Calculated properties

GGA-PBEsol gives TiV4Mo (F-43m, No. 216) a N(E) within ~0.2 eV of EF of 1.610 states/eV per atom, a Hill-averaged shear modulus GH of 34.71 GPa, a Hill Young's modulus EH of 98.35 GPa, a stiffness matrix element C11 of 250.1 GPa, a stiffness matrix element C12 of 170.0 GPa and a stiffness matrix element C44 of 31.54 GPa.
OFR2 predicts that ScTaMo4 (C2/m) has a N(E) within ~0.2 eV of EF of 0.754 states/eV per atom.
SCAN gives TaCo3 (P63/mmc, No. 194) a N(E) within ~0.2 eV of EF of 0.754 states/eV per atom.
As measured, unstrained Fe3Si (DO3 ordered, Fm-3m) has an ordered moment of 1.35 μB (for Fe, polarized neutron diffraction). r²SCAN predicts that gupeiite (Fe3Si) (uniaxial strain ε = -1.2% along [001]) has a N(E) within ~0.2 eV of EF of 0.653 states/eV per atom, a Fermi-surface average of vF of 4.435 10⁵ m/s, a degree of spin polarisation around EF of -45.41 % and a maximum spin magnetic moment on a single atom of 2.709 μB.
r²SCAN predicts that VWB4 (Pmmm, No. 47) (+2% [100] uniaxial strain, lateral dimensions fixed) has a N(E) within ~0.2 eV of EF of 0.423 states/eV per atom, an E(ε) − E(0) of 6.420 meV/atom and a σ_uniaxial (tensile > 0) of 12.20 GPa.
r2SCAN+SOC predicts that CoCu5 (C2/m, No. 12) (fixed CoNi5 cell) has a N(E) within ~0.2 eV of EF of 0.388 states/eV per atom, a maximum spin magnetic moment on a single atom of 1.711 μB and a magnitude of the largest atomic orbital magnetic moment of 0.066 μB.
TM predicts that Ru3CoNiAl5 (P4mm, No. 99) has a N(E) within ~0.2 eV of EF of 0.546 states/eV per atom.
LDA gives Mo6NiGa (Pm-3, No. 200) a N(E) within ~0.2 eV of EF of 0.699 states/eV per atom.
OFR2 gives TiOsFeAl (F-43m, No. 216) (biaxially strained by +2.4% in the (001) plane) a N(E) within ~0.2 eV of EF of 0.783 states/eV per atom, a Fermi-surface average of vF of 2.494 10⁵ m/s, a degree of spin polarisation around EF of -70.89 %, a maximum spin magnetic moment on a single atom of 1.025 μB, an E(ε) − E(0) of 14.53 meV/atom and a mean in-plane stress σ∥ (positive = tensile) of 7.792 GPa.
r²SCAN gives Sr2PdLi (P4/mmm, No. 123) a N(E) within ~0.2 eV of EF of 0.649 states/eV per atom and a Fermi-surface average of vF of 4.940 10⁵ m/s.
vdW-DF2 gives MnFe5Pt2 (Pmmm, No. 47) (remark: doubtful: it relaxed to a cell whose proportions differ from the given one's by over 8%) a N(E) within ~0.2 eV of EF of 0.884 states/eV per atom, a degree of spin polarisation around EF of -52.17 % and a maximum spin magnetic moment on a single atom of 3.409 μB.
BEEF-vdW predicts that TiNbSn2As2 (P4mm, No. 99) (biaxially strained by +4.5% in the (001) plane) has a N(E) within ~0.2 eV of EF of 0.547 states/eV per atom, an E(ε) − E(0) of 48.43 meV/atom and a mean in-plane stress σ∥ (positive = tensile) of 7.551 GPa.
MS-PBEl gives A15 V3Au (Pm-3n) (+0.5% uniaxial strain along [001]) a N(E) within ~0.2 eV of EF of 1.576 states/eV per atom, an E(ε) − E(0) of 0.306 meV/atom and a σ_uniaxial (tensile > 0) of 1.263 GPa.
r²SCAN gives CaRhCoP2 (I-4m2) a N(E) within ~0.2 eV of EF of 0.449 states/eV per atom, a degree of spin polarisation around EF of 24.93 % and a maximum spin magnetic moment on a single atom of 1.092 μB.
r²SCAN predicts that PtAg2CuAl4 (P3m1, No. 156) has a N(E) within ~0.2 eV of EF of 0.174 states/eV per atom.
r²SCAN gives V6RhGa (Pm-3, No. 200) (biaxially strained by -1.5% in the (110) plane) a N(E) within ~0.2 eV of EF of 0.960 states/eV per atom, an E(ε) − E(0) of 6.884 meV/atom and a mean in-plane stress σ∥ (positive = tensile) of -5.487 GPa.
r2SCAN+D3(BJ)-ATM predicts that VGe2 (P6222, No. 180) has a N(E) within ~0.2 eV of EF of 0.590 states/eV per atom and a relative energy E_rel vs. the MoSi2-type polymorph of -48.29 meV/atom.
GGA-PBEsol gives Sn4N (Cmce, No. 64) a N(E) within ~0.2 eV of EF of 0.393 states/eV per atom.
HSE predicts that LuOs2Ge2 (I4/mmm, No. 139) has a N(E) within ~0.2 eV of EF of 0.427 states/eV per atom.
SCAN+rVV10 predicts that Na2Cu2CaBi2 (R-3m, No. 166) has a N(E) within ~0.2 eV of EF of 0.110 states/eV per atom.
WC gives LiNbPt2 (P4/mmm) (+2% biaxial strain in the (001) plane, other dimensions held) a N(E) within ~0.2 eV of EF of 0.631 states/eV per atom and a Fermi-surface average of vF of 5.156 10⁵ m/s.
MS-B86bl predicts that TiPtSe2Te2 (P3m1, No. 156) (uniaxial strain ε = +3% along [1-100]) has a N(E) within ~0.2 eV of EF of 0.353 states/eV per atom.
rMGGAC gives NiAs-type NbS (uniaxial strain ε = -2.25% along [11-20]) a N(E) within ~0.2 eV of EF of 0.644 states/eV per atom and a Fermi-surface average of vF of 5.636 10⁵ m/s.
r2SCAN+rVV10 gives WPt4Ag3 (I4/mmm, No. 139) a N(E) within ~0.2 eV of EF of 0.459 states/eV per atom.